| Formula | Symmetry | System | Functional | Remark | Result | measured |
|---|---|---|---|---|---|---|
| fluorite CdF2 | #225 | P = 4.5 GPa | r²SCAN | - | lattice constant a 5.339 Å; density 6.564 g/cm³; mean distance to the nearest neighbour 2.312 Å; shortest distance from Cd to its first shell of neighbours 2.312 Å; longest distance from Cd to its first shell of neighbours 2.312 Å; change in volume -3.541 % | CdF2 (Fm-3m) at ambient pressure: density 6.33 g/cm³ (298 K); CdF2 (fluorite, Fm-3m) at ambient pressure: a = 5.4 Å (298 K) |
| GaB2N3 | Cmcm | - | r2SCAN+rVV10 | - | lattice constant a 2.670 Å; lattice constant b 14.53 Å; lattice constant c 6.059 Å; density 3.769 g/cm³; mean distance to the nearest neighbour 1.504 Å | - |
| Cu2CaO4 | #88 | (001)-plane biaxial strain: -4.5% | r²SCAN | - | lattice constant a 5.460 Å; lattice constant c 9.650 Å; density 5.338 g/cm³; mean distance to the nearest neighbour 1.897 Å; shortest distance from Ca to its first shell of neighbours 2.361 Å; longest distance from Ca to its first shell of neighbours 2.396 Å | - |
| MoHf5C4 | #164 | - | GGA-PBEsol | - | lattice constant a 3.225 Å; lattice constant c 15.96 Å; density 11.97 g/cm³; mean distance to the nearest neighbour 2.201 Å; shortest distance from C to its first shell of neighbours 2.174 Å; longest distance from C to its first shell of neighbours 2.318 Å | - |
| Cs2Ge2Cl3Br3 | #8 | - | LDA | - | lattice constant a 7.491 Å; lattice constant b 7.481 Å; lattice constant c 10.55 Å; density 4.253 g/cm³; mean distance to the nearest neighbour 2.750 Å; β of the conventional cell 90.02 ° | - |
| W3MoSe4Te4 | P3m1 | -3% biaxial strain in the (0001) plane | rev-vdW-DF2 | - | lattice constant a 3.316 Å; lattice constant c 27.71 Å; density 9.274 g/cm³; mean distance to the nearest neighbour 2.608 Å; shortest distance from Se to its first shell of neighbours 2.527 Å; longest distance from Se to its first shell of neighbours 2.543 Å | - |
| WSTe | #160 | - | PBE+D3(BJ) | - | lattice constant a 3.327 Å; lattice constant c 19.31 Å; density 9.246 g/cm³; mean distance to the nearest neighbour 2.523 Å; shortest distance from S to its first shell of neighbours 2.426 Å; longest distance from S to its first shell of neighbours 2.426 Å | - |
| GeSi2O6 | #21 | (100)-plane biaxial strain: +2.4% | GGA-PBEsol | - | lattice constant a 5.023 Å; lattice constant b 9.266 Å; lattice constant c 5.805 Å; density 2.763 g/cm³; mean distance to the nearest neighbour 1.638 Å; shortest distance from Ge to its first shell of neighbours 1.741 Å | - |
| TlCu2Se2 | #139 | - | GGA-PBEsol | - | lattice constant a 3.782 Å; lattice constant c 14.13 Å; density 8.045 g/cm³; mean distance to the nearest neighbour 2.618 Å; shortest distance from Tl to its first shell of neighbours 3.334 Å; longest distance from Tl to its first shell of neighbours 3.334 Å | a = 3.857, c = 14.038 Å |
| MoWN2 | #164 | (0001)-plane biaxial strain: +2% | GGA-PBE | - | lattice constant a 2.915 Å; lattice constant c 5.681 Å; density 12.23 g/cm³; mean distance to the nearest neighbour 2.198 Å; shortest distance from Mo to its first shell of neighbours 2.210 Å; longest distance from Mo to its first shell of neighbours 2.210 Å | - |
| Heusler Ni2MnGe | - | P = 2.5 GPa | GGA-PBE | - | lattice constant a 5.778 Å; density 8.434 g/cm³; mean distance to the nearest neighbour 2.502 Å; shortest distance from Ge to its first shell of neighbours 2.502 Å; longest distance from Ge to its first shell of neighbours 2.502 Å; change in volume -1.499 % | Ni2MnGe (L2_1 Heusler, cubic, Fm-3m) at ambient pressure: a = 5.822 Å (300 K, x-ray diffraction) |
| Bi2Sb2Se3Te3 | #160 | - | PBE+D3(BJ) | - | lattice constant a 4.206 Å; lattice constant c 58.31 Å; density 7.146 g/cm³; mean distance to the nearest neighbour 2.982 Å; shortest distance from Sb to its first shell of neighbours 2.980 Å; longest distance from Sb to its first shell of neighbours 3.017 Å | - |
| Sn2Pd2TiZr | #115 | - | GGA-PBEsol | - | lattice constant a 4.400 Å; lattice constant c 6.224 Å; density 8.123 g/cm³; mean distance to the nearest neighbour 2.686 Å; shortest distance from Zr to its first shell of neighbours 2.721 Å; longest distance from Zr to its first shell of neighbours 2.721 Å | - |
| Zn5SeTe4 | #82 | - | GGA-PBEsol | - | lattice constant a 9.458 Å; lattice constant c 5.981 Å; density 5.688 g/cm³; mean distance to the nearest neighbour 2.540 Å | - |
| RbFeSi3O8 | C2 | - | PBE+U | - | lattice constant a 9.083 Å; lattice constant b 13.70 Å; lattice constant c 7.313 Å; β of the conventional cell 115.3 ° | - |
| ZnCdSe2 | #156 | P = 6 GPa | GGA-PBEsol | - | lattice constant a 3.990 Å; lattice constant c 6.683 Å; density 6.051 g/cm³; mean distance to the nearest neighbour 2.423 Å; shortest distance from Se to its first shell of neighbours 2.373 Å; longest distance from Se to its first shell of neighbours 2.543 Å | - |
| Ga4NP3 | P-4m2 | - | GGA-PBE | - | lattice constant a 3.741 Å; lattice constant c 10.45 Å; density 4.381 g/cm³; mean distance to the nearest neighbour 2.257 Å; shortest distance from P to its first shell of neighbours 2.342 Å; longest distance from P to its first shell of neighbours 2.349 Å | - |
| B2NP | #156 | +2% [0001] uniaxial strain | GGA-PBEsol | - | lattice constant a 2.869 Å; lattice constant c 4.950 Å; density 3.135 g/cm³; mean distance to the nearest neighbour 1.701 Å; shortest distance from P to its first shell of neighbours 1.850 Å; longest distance from P to its first shell of neighbours 2.017 Å | - |
| rock-salt TbSe | Fm-3m | - | GGA-PBEsol | - | lattice constant a 5.740 Å; density 8.357 g/cm³; mean distance to the nearest neighbour 2.870 Å | a = 5.741 Å (diffraction) |
| BiLa2 | #139 | - | GGA-PBEsol | - | lattice constant a 4.624 Å; lattice constant c 18.33 Å; density 8.249 g/cm³; mean distance to the nearest neighbour 3.322 Å; shortest distance from Bi to its first shell of neighbours 3.348 Å; longest distance from Bi to its first shell of neighbours 3.429 Å | - |
| WNbS2Se2 | #187 | P = 2 GPa | PBE+D3(BJ) | - | lattice constant a 3.253 Å; lattice constant c 12.15 Å; density 7.441 g/cm³; mean distance to the nearest neighbour 2.493 Å | - |
| CoHfSi2 | #47 | - | GGA-PBEsol | - | lattice constant a 3.746 Å; lattice constant b 3.770 Å; lattice constant c 3.864 Å; density 8.935 g/cm³; mean distance to the nearest neighbour 2.657 Å | - |
| dolomite-type BaB2TiO6 | - | - | GGA-PBEsol | - | lattice constant a 5.042 Å; lattice constant c 16.33 Å; density 4.196 g/cm³; mean distance to the nearest neighbour 1.573 Å | a = 5.021, c = 16.384 Å (diffraction) |
| LiCdCoF6 | P-31c | no spin | GGA-PBE | - | lattice constant a 5.076 Å; lattice constant c 9.627 Å; density 4.518 g/cm³; mean distance to the nearest neighbour 1.925 Å | LiCdCoF6 (P-31c): a = 5.086 Å (Guinier-de Wolff X-ray powder diffraction) |
| PdPtSe2S2 | #14 | (001)-plane biaxial strain: +0.8% | GGA-PBEsol | - | lattice constant a 5.715 Å; lattice constant b 8.062 Å; lattice constant c 5.522 Å; density 6.835 g/cm³; mean distance to the nearest neighbour 2.288 Å; shortest distance from Pd to its first shell of neighbours 2.339 Å | - |
| Ga4AlPAs4 | Cm | +2.25% biaxial strain in the (001) plane | GGA-PBEsol | - | lattice constant a 13.47 Å; lattice constant b 4.063 Å; lattice constant c 9.720 Å; density 4.639 g/cm³; mean distance to the nearest neighbour 2.433 Å; shortest distance from Al to its first shell of neighbours 2.463 Å | - |
| MgZrCl3 | Cmcm | - | GGA-PBE | doubtful: a missing or small moment may come from starting with too little spin, or none | lattice constant a 4.905 Å; lattice constant b 13.49 Å; lattice constant c 6.397 Å; density 3.482 g/cm³; mean distance to the nearest neighbour 2.575 Å | - |
| Sn2CSi5 | Cmm2 | at 3 GPa | r²SCAN | - | lattice constant a 7.540 Å; lattice constant b 7.679 Å; lattice constant c 5.459 Å; density 4.096 g/cm³; mean distance to the nearest neighbour 2.190 Å; shortest distance from Sn to its first shell of neighbours 2.272 Å | - |
| Sc3TiN4 | Pm-3m | - | GGA-PBEsol | - | lattice constant a 4.392 Å; density 4.681 g/cm³; mean distance to the nearest neighbour 2.196 Å; shortest distance from Sc to its first shell of neighbours 2.196 Å; longest distance from Sc to its first shell of neighbours 2.196 Å | - |
| Zn3SnO4 | #156 | P = 4 GPa | GGA-PBEsol | - | lattice constant a 3.232 Å; lattice constant c 11.29 Å; density 6.162 g/cm³; mean distance to the nearest neighbour 1.989 Å; shortest distance from O to its first shell of neighbours 1.945 Å; longest distance from O to its first shell of neighbours 2.243 Å | - |
| NbSiO4 | #65 | P = 3 GPa | GGA-PBEsol | - | lattice constant a 6.513 Å; lattice constant b 6.395 Å; lattice constant c 2.754 Å; density 5.355 g/cm³; mean distance to the nearest neighbour 1.822 Å; mean distance from the Nb site to its 6 nearest neighbours 2.026 Å | - |
| Mo4SSe7 | Cm | at 3 GPa | PBE+D3(BJ) | - | lattice constant a 25.21 Å; lattice constant b 3.230 Å; lattice constant c 5.592 Å; density 7.244 g/cm³; mean distance to the nearest neighbour 2.483 Å; shortest distance from S to its first shell of neighbours 2.393 Å | - |